compound	space group	lab value	theory	remark	result
ZnTe	P4/nmm	ZnTe (F-43m): band gap = 2.26 eV (bulk)	r²SCAN+D4	-	calculated least direct gap 0.83 eV
Ca3PbTe4	Cmmm	-	HSE06	-	calculated least direct gap 2.79 eV; calculated band gap with spin-orbit coupling 2.18 eV
CaAl2Si2-type BaCd2As2	P-3m1	band gap = 0.73 eV (powder, photoluminescence)	HSE06	-	calculated least direct gap 0.92 eV; calculated band gap with spin-orbit coupling 0.81 eV; density 6.14 g/cm³; energy above competing phases -88 meV/atom
Cd(H2PO3)2·H2O	P-1	-	HSE06	-	calculated least direct gap 7.02 eV
Ca3Zr2O7	Cmc2_1	-	HSE06	-	calculated least direct gap 5.76 eV
Li2CdSiO4	Pmn2_1	-	HSE06	-	calculated least direct gap 4.89 eV; calculated band gap with spin-orbit coupling 4.61 eV; density 4.12 g/cm³; energy above competing phases -41 meV/atom
LiPrO2	P2_1/c	-	HSE06	4f levels left out	calculated least direct gap 5.27 eV; calculated band gap with spin-orbit coupling 4.95 eV
SrMn2F6	P-31m	-	r²SCANh	-	calculated least direct gap 4.16 eV; calculated band gap with spin-orbit coupling 3.97 eV; density 3.80 g/cm³; energy above competing phases 37 meV/atom
C2H2N6	P2_1/c	-	r²SCAN+rVV10	-	calculated least direct gap 3.36 eV
Rb5YO4	Pmmn	-	HSE06	-	calculated least direct gap 3.11 eV
CaGa(HAsO4)(AsO4)·2H2O	P21	-	HSE06	-	calculated least direct gap 5.34 eV
monoclinic gadolinium tungstate	-	-	HSE06	-	calculated least direct gap 5.29 eV